V6O11 (space group P-1)
functional: r2SCAN
volume: 10.0 Å³ per atom
experimental value: volume = 10.00 Å³/atom (diffraction)

alpha-ZrBa₂F₈
functional: HSE06
calculated band gap: 8.47 eV

TiAlLiO₄ (space group P4₃22, #95)
functional: DD-r2SCANH
energy by which the lowest direct gap exceeds the band gap with the DD-r2SCANH functional: 0.03 eV

Hf₃CS₃ (space group P2₁/m, #11)
functional: r2SCAN
K0: 98 GPa

Mo₈InY₇F₄₈ (space group R3̄, #148)
functional: r2SCAN+U
volume: 16.8 Å³ per atom

Gd4Ga2O9 (space group P21/c)
functional: HSE06
calculated Eg^dir: 5.22 eV
density: 6.95 g cm⁻³
decomposition energy (negative if stable): 15 meV atom⁻¹

SrBiO3 (space group P21/c), neutral O vacancy
functional: r2SCAN
vacancy-induced change in total magnetic moment: 0.00 Bohr magnetons

ordered MgFeZr₀.₅Ti₀.₅P₃O₁₂ (space group R3, #146), (101̄4)-oriented surface
functional: r2SCAN+U
remark: may be polar
surface energy per unit area: 0.70 J/m2